Computed values

formula	symmetry	system	functional	result	experiment
TiGeSi2N4O2	P1, #1	uniaxial strain ε = +1.2% along [010]	PBEsol	lattice constant a 5.070 Å; lattice constant b 5.493 Å; lattice constant c 5.417 Å; density 3.295 g/cm³; mean distance to the nearest neighbour 1.719 Å; shortest distance from O to its first shell of neighbours 1.647 Å	-
CsScCl4	P42/nmc, #137	-	PBEsol	lattice constant a 7.135 Å; lattice constant c 8.781 Å; density 2.375 g/cm³; mean distance to the nearest neighbour 2.524 Å; shortest distance from Cl to its first shell of neighbours 2.322 Å; longest distance from Cl to its first shell of neighbours 2.322 Å	-
GeSb2S4	R3m, #160	-	HSEsol	calculated band gap 0.33 eV	-
GeZn2O3	P3m1, #156	-	PBEsol	volume 13.1 Å³ per atom	-
MgZn2O3	Cmc21, #36	-	PBE	calculated smallest direct gap 1.434 eV	MgZn2O3 (alloy, P63mc): band gap = 3.99 eV (film, optical transmission)
Sr3GdMn4O12	Pm	-	PBE+U	formation energy -2.60 eV per atom	-
PbZnSe2	P3m1, #156	-	rev-vdW-DF2	formation energy -0.47 eV per atom	-
TiTa2NbCo8	R3m, #160	uniaxial strain ε = -1.6% along [0001]	PBEsol	lattice constant a 4.701 Å; lattice constant c 22.57 Å; density 11.23 g/cm³; mean distance to the nearest neighbour 2.436 Å; shortest distance from Co to its first shell of neighbours 2.313 Å; longest distance from Co to its first shell of neighbours 2.379 Å	-
Ta	Im-3m, #229	(110) in-plane biaxial strain of +3%	PBEsol	calculated band gap 0.00 eV	unstrained Ta (Im-3m): band gap = 0 eV (a metal, no gap)
Sn2SiGeO8	Immm	-	MACE-MPA-0 (machine-learned potential)	lowest optical phonon at the zone centre (negative if imaginary) 103.1 cm⁻¹	-
Si4GeSn3	P2, #3	under uniaxial strain of +3% in the [010] direction, other dimensions fixed	GFN1-xTB (tight binding)	energy relative to the unstrained cell 6.446 meV/atom; uniaxial stress, positive in tension 2.662 GPa	-
InGaPAs	Pmm2	-1.5% biaxial strain in the (001) plane	PBE	lowest optical phonon at the zone centre (negative if imaginary) 64.83 cm⁻¹	-